Compound	Symmetry	Case	Functional	Remark	Result	experiment
HfNiSi4Ti2	No. 6	-	GGA-PBEsol	-	formation energy from the elements -0.60 eV atom⁻¹	-
MgTa2O6	P42/mnm	-	GGA-PBE	-	cell volume per atom 11.7 Å³ per atom	volume 11.38 Å³/atom (diffraction)
C6NbTa5	No. 47	-	PET-OMat-S (machine-learned potential)	-	formation energy from the elements -0.62 eV atom⁻¹	-
Janus SSeSn	-	two-dimensional structure, thickness of 3 layers	HSE06@PBE	doubtful	ionisation energy 6.11 eV	-
B2 HfRu	Pm-3m	(110) surface, 11.3 Å film	GGA-PBEsol	-	average DOS within approximately ±0.2 eV of the Fermi level 0.590 states/eV per atom	-
ZrTiC2	R-3m	Sc substituting for Ti, 1 in 7	GGA-PBEsol	-	lattice constant a 3.197 angstrom; c lattice constant 15.55 angstrom; average bond length at the dopant site (6 nearest neighbors) 2.266 angstrom; volume change per atom 1.383 %	-
HfS4Se2Sn2	No. 8	two-dimensional structure, thickness of 2 layers	PET-OMAD-S+D3(BJ) (machine-learned potential)	-	energy of cleavage 0.57 J m⁻²	-
GePdPtSi	No. 31	(100)-oriented surface, 5.4 Å slab	r²SCAN	-	average DOS within approximately ±0.2 eV of the Fermi level 0.461 states/eV per atom	-
As2GeK2	No. 72	neutral point defect V_As, 30-atom simulation cell	GGA-PBE	-	calculated occupied-unoccupied gap 0.227 eV	-
SeSn2Te	No. 11	two-dimensional structure, 1-layer	r²SCAN+rVV10	-	formation energy from the elements -0.22 eV atom⁻¹	-
AuCuSn8	C222	(010) surface, 12.2 Å film	r²SCAN	doubtful: it includes the strain energy of another functional's geometry	surface formation energy 0.36 J m⁻²	-
rutile vanadium(IV) oxide	No. 136	(001)-oriented surface, 5.7 Å slab	GGA-PBE	-	surface formation energy 0.99 J m⁻²	-